{"formula": "RbLi2InBr4Cl2", "sg": "P-1", "xc": "PET-MAD-S 1.6 (machine-learned potential)", "G_H [GPa]": 8.51, "VRH-averaged elastic modulus E [GPa]": 21.64, "largest normal-mode wavenumber at the simulation cell's Brillouin-zone center [1/cm]": 293.0, "ΔH_mix relative to RbLi₂InCl₆ (R3̄) and RbLi₂InBr₆ (R3̄) [meV atom⁻¹]": -1.463, "Poisson's ratio (Hill)": 0.271, "speed of sound (longitudinal, polycrystalline) [km/s]": 2.887}
{"formula": "W₅Cu", "sg": "No. 123", "xc": "HSE06", "D(E) averaged from about 0.2 eV below to about 0.2 eV above E_F [states/eV per atom]": 0.446}
{"formula": "Lu₂BiSbO₈", "sg": "No. 5", "xc": "BEEF-vdW", "hole effective mass (harmonic mean over directions) [m_e]": 3.459, "ΔH_mix relative to LuBiO₄ (C2/c) and LuSbO₄ (C2/c) [meV atom⁻¹]": 7.952}
{"formula": "LaLiOSe", "sg": "No. 129", "xc": "r2SCAN", "hole effective mass (harmonic mean over directions) [m_e]": 0.657}
{"formula": "fcc ruthenium", "xc": "HSE12s", "calculated E_gap [eV]": 0.00, "measured": "Ru (hexagonal, P63/mmc): band gap 0 eV (a metal, no gap)"}
{"formula": "Pb₄CaTe₅", "sg": "No. 139", "xc": "r2SCAN", "V/N [Å³/atom]": 34.5}
{"formula": "TaWRu", "sg": "No. 38", "xc": "PBEsol", "bulk resistivity at room temperature [μΩ-cm]": 56.3}
{"formula": "MgLaSn₂", "sg": "No. 123", "xc": "MACE-MPA-0 (machine-learned potential)", "lowest zone-centre optic mode frequency (negative when imaginary) [1/cm]": 47.86}
{"formula": "Cd₄S₃Te", "sg": "No. 8", "xc": "HSEsol+SOC", "shear sound speed (polycrystalline) [km/s]": 1.813, "θ_D from elastic constants [K]": 203.3}
{"formula": "Mg₂Zn₃Se₄Te", "sg": "No. 44", "xc": "PBEsol", "formation energy per atom [eV per atom]": -0.80}
{"formula": "InGa₄AlSb₆", "sg": "No. 156", "xc": "rev-vdW-DF2", "V/N [Å³/atom]": 30.5}
{"formula": "Ti₃Co₂Ga₃", "sg": "No. 189", "xc": "PBEsol", "D(E) averaged from about 0.2 eV below to about 0.2 eV above E_F [states/eV per atom]": 0.514, "G_H [GPa]": 80.00, "VRH-averaged elastic modulus E [GPa]": 204.3, "C11 [GPa]": 260.3, "C12 [GPa]": 107.9, "C13 [GPa]": 106.6}
{"formula": "SrHgIn₂Ge", "sg": "No. 107", "case": "under biaxial strain of -1.6% in the (110) plane", "xc": "PBEsol", "D(E) averaged from about 0.2 eV below to about 0.2 eV above E_F [states/eV per atom]": 0.305, "elastic strain energy [meV atom⁻¹]": 2.213, "average in-plane normal stress (+ tensile, − compressive) [GPa]": -0.980}
{"formula": "In₂Sb₂Te₃Se₃", "sg": "No. 6", "xc": "rVV10", "mean interatomic distance between tellurium and its 3 nearest neighbouring atoms [angstrom]": 3.017, "mean interatomic distance between selenium and its 3 nearest neighbouring atoms [angstrom]": 2.862}
{"formula": "TaHfWMo", "sg": "No. 216", "xc": "HSE06", "D(E) averaged from about 0.2 eV below to about 0.2 eV above E_F [states/eV per atom]": 0.929, "mean Fermi speed [10⁵ m/s]": 6.693}
{"formula": "Ag₂Zn₅Al", "sg": "No. 139", "xc": "MACE-MPA-0 (machine-learned potential)", "bulk elastic modulus [GPa]": 73}
{"formula": "GaAl₂PAs₂", "sg": "No. 119", "case": "under biaxial strain of +2.4% in the (001) plane", "xc": "r2SCAN", "V/N [Å³/atom]": 22.5}
{"formula": "AgGaSe₂O₈", "sg": "No. 12", "case": "under biaxial strain of -1% in the (001) plane", "xc": "PBEsol", "remark": "without LO-TO splitting", "maximum zone-center phonon frequency (no LO-TO splitting) [1/cm]": 918}
{"formula": "zirconium dialuminide (ZrAl₂)", "sg": "No. 191", "xc": "PBEsol", "V/N [Å³/atom]": 17.7}
{"formula": "NaAg₂TlCl₆", "sg": "No. 146", "xc": "r2SCAN", "calculated density [g/cm³]": 4.363, "avg. NN distance r_NN [angstrom]": 2.641, "lattice parameter a [angstrom]": 6.854, "lattice constant c [angstrom]": 18.41, "average distance from the Tl site to its 6 nearest neighbors [angstrom]": 2.624}
{"formula": "aluminum arsenide (AlAs)", "case": "under biaxial strain of +1.5% in the (110) plane", "xc": "TM", "elastic strain energy [meV atom⁻¹]": 4.846, "average in-plane normal stress (+ tensile, − compressive) [GPa]": 2.271}
{"formula": "Cs₃Rb₃Au₄I₂", "sg": "No. 12", "xc": "r2SCAN", "remark": "doubtful", "hole effective mass (harmonic mean over directions) [m_e]": 1.728}
{"formula": "TiCoNiAl", "sg": "F-43m", "xc": "PBEsol", "remark": "without LO-TO splitting", "maximum zone-center phonon frequency (no LO-TO splitting) [1/cm]": 339}
{"formula": "FrInSe₂", "sg": "No. 166", "xc": "PET-MAD-S 1.6+D3(BJ) (machine-learned potential)", "G_H [GPa]": 20.73, "VRH-averaged elastic modulus E [GPa]": 53.26, "C11 [GPa]": 65.31, "C12 [GPa]": 29.81, "C13 [GPa]": 23.17, "C33 [GPa]": 89.56}
{"formula": "MgZn₃S₂Te₂", "sg": "No. 5", "case": "uniaxial strain ε = -1.6% along [100]", "xc": "PBEsol", "lowest zone-centre optic mode frequency (negative when imaginary) [1/cm]": 63.96}
{"formula": "NaBiZr2O6", "sg": "Imm2", "xc": "r2SCAN", "lowest zone-centre optic mode frequency (negative when imaginary) [1/cm]": 17.46, "average electronic part of the relative permittivity": 4.992, "orientationally averaged refractive index in the long-wavelength limit": 2.234}
{"formula": "TaNiSi", "sg": "P-6m2", "xc": "r2SCAN", "formation energy per atom [eV per atom]": -0.53}
{"formula": "Ti₂V₃Mn", "sg": "No. 166", "xc": "MACE-MPA-0 (machine-learned potential)", "V/N [Å³/atom]": 14.4}
{"formula": "nickel mononitride (NiN)", "sg": "No. 216", "case": "using the MnN cell parameters", "xc": "LDA (VWN)", "net magnetic moment μ [μB per atom]": 0.00}
{"formula": "fluorosulfuryl azide (N₃SO₂F)", "sg": "No. 9", "case": "under an applied pressure of 1 GPa", "xc": "r2SCAN+D3(BJ)", "remark": "doubtful: two programs disagree under rVV10", "lattice parameter a [angstrom]": 6.760, "volumetric change [%]": -6.656, "measured": "N3SO2F (Cc): a = 7.002, b = 13.512, c = 5.017 Å (150 K, X-ray diffraction, on the paper's own axes)"}
{"formula": "wurtzite CdSe", "sg": "P63mc", "xc": "HSE06", "calculated E_gap [eV]": 1.58, "measured": "band gap 1.74 eV (hexagonal)"}
{"formula": "MgBeSn₂P₂As₂", "sg": "No. 1", "case": "under biaxial strain of +2% in the (001) plane", "xc": "PBEsol", "remark": "without LO-TO splitting", "maximum zone-center phonon frequency (no LO-TO splitting) [1/cm]": 519}